Computed values

CuAu-ordered InGaP2 [P-4m2]; PBE+D3(BJ); average volume per atom 23 Å3/atom
Fe3MnNi2B6 [Amm2]; DFT-PBE; average volume per atom 8 Å3/atom
tetragonal SiS2 [I-42d]; DFT-PBE; average volume per atom 23 Å3/atom; vs experiment: volume 21.34 Å³/atom (diffraction)
delta3-MoN, -1% strain applied along the [0001] axis; DFT-PBE; average volume per atom 10 Å3/atom; vs experiment: unstrained MoN (P63mc): volume 10.01 Å³/atom (diffraction)